Calculations on Mg<sub>4</sub>Ta<sub>2</sub>Pd<sub>3</sub>Ir<sub>3</sub> in P4/mmm, tetragonal with DFT-PBEsol yield a formation energy of -0.48 eV/atom.

Calculations on Sc<sub>2</sub>GeTe in I-42d, tetragonal with PET-OMat-S (machine-learned potential) yield a polycrystalline shear modulus in the Voigt-Reuss-Hill approximation of 4.90 GPa, an isotropic Young's modulus in the Voigt–Reuss–Hill (VRH) scheme of 14.18 GPa, an elastic constant C<sub>11</sub> of 44.86 GPa, an elastic constant C<sub>12</sub> of 41.77 GPa, an elastic constant C<sub>13</sub> of 40.62 GPa and an elastic constant C<sub>33</sub> of 58.38 GPa.

Calculations on YMnFeGe<sub>2</sub> in I-4m2, tetragonal (-0.75% biaxial strain in the (001) plane) with SevenNet-l3i5 (machine-learned potential) yield a ΔE vs. the undeformed cell of 0.893 meV/atom and a direction-averaged in-plane stress σ<sub>ip</sub> (positive for tension) of -1.149 GPa.

Calculations on tantalum monoboride in Cmcm, orthorhombic with DFT-r2SCAN yield a cell volume per atom of 11.3 Å3/atom. Measurements on TaB (Cmcm) find a volume of 11.21 Å³/atom (diffraction).

With AM05, we obtain for L12 TiPd<sub>3</sub> in Pm-3m, cubic (-1% biaxial strain in the (111) plane) a calculated band gap of 0.00 eV.

With LAK, we obtain for L12 Mn<sub>3</sub>Ge (-0.8% biaxial strain in the (111) plane) a total magnetic moment per atom of 2.39 μ_B/atom. Measurements on unstrained Mn3Ge (D0_22, I4/mmm) find a saturation moment per atom of 0.23 μB (298 K, composition Mn3.4Ge).

Calculations on SiBi<sub>4</sub>Te<sub>7</sub> in P-3m1, trigonal (-0.75% biaxial strain in the (0001) plane) with GFN1-xTB (tight binding) yield a cell volume per atom of 28.4 Å3/atom.

Calculations on K2PdS2 in Cmc21 with DFT-r2SCAN yield a polycrystalline shear modulus in the Voigt-Reuss-Hill approximation of 14.86 GPa, an isotropic Young's modulus in the Voigt–Reuss–Hill (VRH) scheme of 39.33 GPa, an energy per atom referenced to the Immm structure of 19.45 meV/atom, a ν<sub>H</sub> of 0.324 and an aggregate compressional wave velocity V<sub>P</sub> of 4.145 km/s.

Calculations on Sc<sub>4</sub>Pt<sub>2</sub>PdNi in R-3m, rhombohedral (at 8 GPa) with DFT-r2SCAN yield a density of states within about 0.2 eV of the Fermi energy of 0.590 states/eV per atom.

With DFT (LDA), we obtain for BaCoCu<sub>2</sub> in R-3m, rhombohedral a calculated band gap of 0.00 eV.

Calculations on WAlO4 in C2/m with GLLB-SC yield a calculated minimum direct energy gap of 2.064 eV.

With DFT-PBEsol, we obtain for Zn<sub>2</sub>HfSe<sub>4</sub> in I-42m, tetragonal a density of 5.881 g/cm^3, a mean nearest-neighbour distance of 2.465 Å, a lattice constant a of 5.611 Å, a unit-cell edge length c of 11.21 Å and a mean Hf-site bond distance (CN = 4) of 2.514 Å.

With DFT (LDA), we obtain for C<sub>18</sub>H<sub>10</sub>Cl<sub>2</sub>O<sub>2</sub>S<sub>2</sub> in P-1, triclinic (remark: doubtful) an average electron effective mass of 6.14 mₑ.

With rMS-RPBEl, we obtain for UPt<sub>4</sub>B in P6/mmm, hexagonal (+1% biaxial strain in the (11-20) plane) (remark: doubtful: the cells may be in different spin or electronic states, so their differences needn't come from the stated change) a total magnetic moment per atom of 0.36 μ_B/atom.

With TPSS, we obtain for tantalum(V) oxide in I4/mmm, tetragonal a cell volume per atom of 19.2 Å3/atom. As measured, Ta2O5 (Pmmm) has a volume of 12.73 Å³/atom (diffraction).

Calculations on ordered Ga<sub>0.25</sub>In<sub>0.25</sub>Al<sub>0.5</sub>N in C2/m, monoclinic (+1.5% uniaxial strain along [001], other dimensions held) with WC yield a calculated band gap of 1.93 eV.

With DFT-PBEsol, we obtain for Ta4V6SnSi in P-3m1 a cell volume per atom of 15.0 Å3/atom.

With MACE-MPA-0 (machine-learned potential), we obtain for Ni<sub>2</sub>CuAl in P2/m, monoclinic a polycrystalline shear modulus in the Voigt-Reuss-Hill approximation of 50.75 GPa, an isotropic Young's modulus in the Voigt–Reuss–Hill (VRH) scheme of 137.2 GPa, a ν<sub>H</sub> of 0.352, an aggregate compressional wave velocity V<sub>P</sub> of 5.493 km/s, an isotropic aggregate V<sub>S</sub> of 2.623 km/s and a θ<sub>D</sub>^el of 386.9 K.

Calculations on Nb<sub>3</sub>IrPdIn<sub>3</sub> in P-6, hexagonal with SevenNet-l3i5 (machine-learned potential) yield an elastic constant C<sub>44</sub> of 39.46 GPa, a ν<sub>H</sub> of 0.403, an aggregate compressional wave velocity V<sub>P</sub> of 4.234 km/s, an isotropic aggregate V<sub>S</sub> of 1.708 km/s and a θ<sub>D</sub>^el of 216.4 K.

Calculations on Ag<sub>2</sub>Cu<sub>2</sub>Zn in R-3m, rhombohedral (on the lattice of Pt2Cu2Zn) with optB88-vdW yield a density of states within about 0.2 eV of the Fermi energy of 0.260 states/eV per atom.

Calculations on Ir4Zn3Si in I4/mmm with optB88-vdW yield a cell volume per atom of 13.8 Å3/atom.

With DFT-r2SCAN, we obtain for Ti<sub>2</sub>Mo<sub>2</sub>CN in Imm2, orthorhombic (-1.5% biaxial strain in the (100) plane) a distance from Ti to its farthest first-shell neighbor of 2.120 Å and a strain perpendicular to the (100) plane of 1.373 %.

Calculations on FePd2PtNi4 in Pmmm with BLYP (remark: doubtful: it includes the strain energy of another functional's geometry) yield a formation energy of 0.00 eV/atom.

Calculations on Co<sub>2</sub>Ag<sub>3</sub>Al<sub>3</sub> in P4/mmm, tetragonal with DFT (LDA) yield a density of states within about 0.2 eV of the Fermi energy of 0.530 states/eV per atom, a spin polarisation near the Fermi level of 6.66 % and a maximum spin magnetic moment on a single atom of 0.360 μB.